Computed values

We ran r2SCAN meta-GGA on monoclinic NbTe₂ in #12 ((100) biaxial strain, ε = -1%) (remark: doubtful) and found that its lattice constant a is 15.16 Å. Measurements on NbTe2 (C2/m) find a = 19.321, b = 3.634, c = 9.308 Å (295 K, powder XRD, on the paper's own axes).
When lead iron niobium oxide (Pb₂FeNbO₆) in #225 (uniaxial strain ∥ [110]: +1.6%) is calculated with HSE06 hybrid DFT (remark: not the ground state), the net moment is 0.50 μB per atom.
We ran PET-OMat-S (machine-learned potential) on the Co-Cu compound Co₅Cu in #10 and found that its bulk modulus is 180 GPa.
When lanthanum platinum oxide (La₄PtO₈) in #65 (at p = 1.5 GPa) is calculated with M06-HF, the calculated smallest direct gap is 10.18 eV.